Computed values

## Rb₃CuO₂ (P4₁2₁2)
HSE results
volume per atom: 24.2 Å³ per atom
measured: Rb3CuO2 (P21/c): volume 23.79 Å³/atom (diffraction)

## Cs₂AgZn₂ (R3̄m)
rev-vdW-DF2 results
volume per atom: 41.1 Å³ per atom

## Y₂Si₃O₃N₄ melilite
r²SCAN results
volume per atom: 11.8 Å³ per atom

## Ag6Zn7 (I4/mmm)
r²SCAN results
volume per atom: 15.4 Å³ per atom

## BeAl₂O₄ (Pnma)
r²SCAN results
volume per atom: 8.1 Å³ per atom
measured: volume 8.14 Å³/atom (diffraction)

## Ba3Fe2O6 (I4/mmm)
r²SCAN results
volume per atom: 15.5 Å³ per atom

## Ho₃Pd₄Ge₄ (Immm)
r²SCAN results
volume per atom: 18.4 Å³ per atom
measured: volume 17.97 Å³/atom (diffraction)

## AgZnGaTe₃ (I4̄2d)
r2SCAN+rVV10 results
volume per atom: 29.4 Å³ per atom

## Nb₂Co₃Ge (P6₃/mmc)
r²SCAN results
volume per atom: 13.7 Å³ per atom

## CuAu-ordered In₀.₅Ga₀.₅Sb
HSEsol results
volume per atom: 30.9 Å³ per atom

## Th2Co6B (Fm-3m)
r²SCAN results
volume per atom: 13.5 Å³ per atom

## AgCdGaTe3 (C222)
r²SCAN results
volume per atom: 32.2 Å³ per atom

## Ta₂NiB₂ (P4/mbm)
r²SCAN results
volume per atom: 11.1 Å³ per atom

## AgMg2InSe4 (Pmn21)
r²SCAN results
volume per atom: 27.2 Å³ per atom

## In₂ZrF₆ (P3̄m1)
HSE06+D3 results
volume per atom: 21.0 Å³ per atom

## ZrSnTe4 (Cmc21)
vdW-DF3-opt2 results
volume per atom: 31.3 Å³ per atom

## Hf2BN (Cmcm)
r²SCAN results
volume per atom: 12.3 Å³ per atom

## ScPtP (Pnma)
r²SCAN results
volume per atom: 15.8 Å³ per atom

## Y2Co3 (Cmce)
r2SCAN+rVV10 results
volume per atom: 17.9 Å³ per atom

## LaCoSb₂ (P4/nmm)
GGA-PBEsol results
volume per atom: 23.4 Å³ per atom

## SrGeO₄H₂ (I4̄2d)
r²SCAN results
volume per atom: 11.3 Å³ per atom

## KPbBP₂O₈ (Cc)
r²SCAN results
volume per atom: 13.9 Å³ per atom

## YAuO3 (Pbcm)
r²SCAN results
volume per atom: 13.4 Å³ per atom

## Ba₄Ta₂₅O₄₀ (P2/m)
r²SCAN results
volume per atom: 12.9 Å³ per atom

## YAlC (Cmcm)
r²SCAN results
volume per atom: 16.4 Å³ per atom

## ordered Sb₂Te₁.₅S₁.₅ (R3m)
HSE06+D3 results
volume per atom: 26.4 Å³ per atom

## RbSF5 (Pnma)
r2SCAN+rVV10 results
volume per atom: 15.6 Å³ per atom
measured: volume 16.86 Å³/atom (diffraction)

## Sb₄O₅Cl₂ (P2₁/c)
rev-vdW-DF2 results
volume per atom: 19.9 Å³ per atom
measured: volume 19.51 Å³/atom (293 K, diffraction)

## Sr2RuTaO6 (P21/c)
r²SCAN results
volume per atom: 12.6 Å³ per atom

## Sc4SbTe3 (P63/mmc)
r2SCAN+rVV10 results
volume per atom: 25.3 Å³ per atom

## Li2Ni12P7 (P-6)
r2SCAN+rVV10 results
volume per atom: 11.5 Å³ per atom
measured: volume 12.07 Å³/atom (diffraction)

## BaLa₂O₂ (P3m1)
r²SCAN results
volume per atom: 24.2 Å³ per atom